First-principles data

- AuTmSi (space group P-6m2, No. 187): r²SCAN (remark: 4f moments left out) net magnetic moment μ 0.00 μB per atom
- Si: silicon with 2 Si removed, in charge state −1, structure 146d13: our DFT code (PBEsol) energy difference ΔE with respect to the starting configuration -0.84 eV
- BeO (beryllium monoxide) (space group Pbam, No. 55): r2SCAN+rVV10 net magnetic moment μ 0.00 μB per atom
- MoBa2LiO6 (space group Fm-3m, No. 225): r2SCAN+U V/N 13.6 A^3/atom
- Ti3Ge (space group P-62m, No. 189), He at an interstitial site: r²SCAN He binding energy (one added atom) -2.01 eV, ΔV_rel(He_i) 4.7 Å3, change in total cell magnetisation on addition of one helium atom 0.00 μB
- AlSbO4 (aluminium antimonate) (space group I41md, No. 109): r2SCAN+rVV10 mass density 5.80 g/cm^3, decomposition energy ΔEd (compound minus competing phases) -110 meV atom⁻¹, atomization energy per atom 5.37 eV per atom
- Pd2LaGe2 (space group I4/mmm, No. 139): r²SCAN V/N 19.5 A^3/atom
- 1.8 µm thick GaP layer with a doping concentration of 1 × 10¹⁶ cm⁻³: PBE phonon scattering with HSE06-matched bands in an energy-diffusion equation electron drift velocity at the onset of breakdown 0.694 10⁷ cm/s
- 0.6 µm, 1×10¹⁵ cm⁻³ doped AlAs layer: VASP (mBJ) breakdown voltage (BV) 32.5 V, electric field at αp = 10⁴ cm⁻¹ 0.589 MV/cm
- ZnK2Te2 (space group Ibam, No. 72): HSE06 theoretical Eg^dir 3.09 eV; vs experiment: band gap 3.0 eV (powder, optical)
- (001) ThCr2Si2-type Ru2BaAs2 surface: PBE surface energy 0.58 J/m2
- InRhY (space group P-62m, No. 189): r²SCAN V/N 21.1 A^3/atom